Computed values

With r²SCAN, we obtain for Al4Sr3O9 (P-1) (at a temperature of 300 K) a lattice thermal conductivity (κ_l) along [100] of 3.0 W/m·K, a b-axis lattice thermal conductivity of 3.3 W/m·K and a c-axis lattice thermal conductivity of 3.6 W/m·K.
With r²SCAN, we obtain for Na2BSO4F3 (P-1) (at a temperature of 300 K) a lattice thermal conductivity (κ_l) along [100] of 0.92 W/m·K, a b-axis lattice thermal conductivity of 1.2 W/m·K and a c-axis lattice thermal conductivity of 1.2 W/m·K.
Calculations on BiSr4SbO (I4mm) (at a temperature of 300 K) with r²SCAN+rVV10 yield a κ_ph of 2.1 W/m·K, a κ_L (isotopically pure) of 2.1 W/m·K, a phonon thermal conductivity for a grain size of 100 nm of 1.5 W/m·K, a phonon thermal diffusivity of 1.6 mm²/s, a volumetric heat capacity at constant volume of 1.29 MJ/(m³ K) and a heat-capacity-weighted anharmonic phonon linewidth as a percentage of frequency of 3.5.
With r²SCAN, we obtain for Ga2Au2Se3S (C2) (at a temperature of 300 K) a κ_ph of 0.88 W/m·K, a κ_L (isotopically pure) of 0.89 W/m·K, a phonon thermal conductivity for a grain size of 100 nm of 0.62 W/m·K, a phonon thermal diffusivity of 0.54 mm²/s, a volumetric heat capacity at constant volume of 1.63 MJ/(m³ K) and a heat-capacity-weighted anharmonic phonon linewidth as a percentage of frequency of 2.7.
With r²SCAN, we obtain for Sc2Ba2O5 (P4/mmm) (at a temperature of 300 K) a lattice thermal conductivity (κ_l) along [100] of 3.4 W/m·K, a b-axis lattice thermal conductivity of 3.4 W/m·K and a c-axis lattice thermal conductivity of 2.4 W/m·K.
Calculations on Zr2O9As2 (Cmce) (at a temperature of 600 K) with r²SCAN yield a lattice thermal conductivity (κ_l) along [100] of 1.9 W/m·K, a b-axis lattice thermal conductivity of 2.1 W/m·K and a c-axis lattice thermal conductivity of 1.8 W/m·K.
Calculations on RhMgAgF6 (P-31c) (at a temperature of 600 K) with r²SCAN yield a lattice thermal conductivity (κ_l) along [100] of 1.5 W/m·K, a b-axis lattice thermal conductivity of 1.5 W/m·K and a c-axis lattice thermal conductivity of 0.64 W/m·K.
With r²SCAN, we obtain for zircon-type YAsO4 (at a temperature of 600 K) a κ_ph of 6.5 W/m·K, a κ_L (isotopically pure) of 6.5 W/m·K, a phonon thermal conductivity for a grain size of 100 nm of 5.1 W/m·K, a phonon thermal diffusivity of 2.3 mm²/s, a volumetric heat capacity at constant volume of 2.86 MJ/(m³ K) and a heat-capacity-weighted anharmonic phonon linewidth as a percentage of frequency of 2.7.
Calculations on rock-salt GaTe (at a temperature of 300 K) with r²SCAN (remark: metallic, and in good metals electrons carry most of the heat; the lattice part leaves out scattering by electrons, so may be too high) yield a κ_ph of 2.7 W/m·K, a κ_L (isotopically pure) of 2.8 W/m·K, a phonon thermal conductivity for a grain size of 100 nm of 2.5 W/m·K, a phonon thermal diffusivity of 1.7 mm²/s, a volumetric heat capacity at constant volume of 1.62 MJ/(m³ K) and a heat-capacity-weighted anharmonic phonon linewidth as a percentage of frequency of 4.5. As measured, GaTe (C2/m) has a thermal conductivity of 8 W/(m K) (single crystal, 300 K, laser flash).
With r²SCAN, we obtain for Pb3O4 (P42/mbc) (at 300 K) a lattice thermal conductivity (κ_l) along [100] of 1.4 W/m·K, a b-axis lattice thermal conductivity of 1.4 W/m·K and a c-axis lattice thermal conductivity of 2.2 W/m·K.
Calculations on InYBr6 (C2) (at a temperature of 300 K) with r²SCAN+rVV10 yield a κ_ph of 0.79 W/m·K, a κ_L (isotopically pure) of 0.79 W/m·K, a phonon thermal conductivity for a grain size of 100 nm of 0.65 W/m·K, a phonon thermal diffusivity of 0.64 mm²/s, a volumetric heat capacity at constant volume of 1.23 MJ/(m³ K) and a heat-capacity-weighted anharmonic phonon linewidth as a percentage of frequency of 3.3.
With r²SCAN+rVV10, we obtain for Pb2HgO2Cl2 (C2/m) (at 300 K) a κ_ph of 0.99 W/m·K, a κ_L (isotopically pure) of 0.99 W/m·K, a phonon thermal conductivity for a grain size of 100 nm of 0.87 W/m·K, a phonon thermal diffusivity of 0.56 mm²/s, a volumetric heat capacity at constant volume of 1.76 MJ/(m³ K) and a heat-capacity-weighted anharmonic phonon linewidth as a percentage of frequency of 5.8.